First-principles data

rhombohedral HfSiGe2 [R3m, rhombohedral] was studied in WC, where its average Fermi velocity equals 2.129 10⁵ m/s.
Within PBEsol, monoclinic AlGa2YN4 [Pm, monoclinic] is found to have a mean atomic volume of 12.6 A^3/atom.
α-SnO [P4/nmm, tetragonal] (uniaxially strained by +1.6% along [001]) was studied in PBE+D3(BJ), where its strain energy per atom equals 0.263 meV per atom and its uniaxial stress (tension positive) equals 0.584 GPa.
orthorhombic Cd8SSeTe6 [Pmm2, orthorhombic] (biaxially strained by +0.5% in the (100) plane) was studied in PBE, where its mean atomic volume equals 33.8 A^3/atom.
Within GFN1-xTB (tight binding), monoclinic GeSi11 [Cm, monoclinic] (remark: doubtful) is found to have a CBM effective mass of 0.33 mₑ.
Within r2SCAN, CrVO4-type PVO4 [Cmcm, orthorhombic] (FM state) is found to have a unit cell dimension a of 5.225 Å, a lattice parameter b of 7.790 Å, a lattice parameter c of 6.340 Å, a crystal density of 3.755 g/cc and an average nearest-neighbour interatomic distance of 1.599 Å. As measured, PVO4 (Cmcm) has a = 5.232, b = 7.774, c = 6.285 Å (X-ray diffraction, on the paper's own axes).
monoclinic Mg3N2O8 [P21/c, monoclinic] (under uniaxial strain of +2% in the [001] direction, other dimensions fixed) was studied in PBE+D3, where its CBM effective mass equals 0.49 mₑ.
Within PBEsol, monoclinic W2AlCuO8 [C2/c, monoclinic] is found to have a mean atomic volume of 10.4 A^3/atom.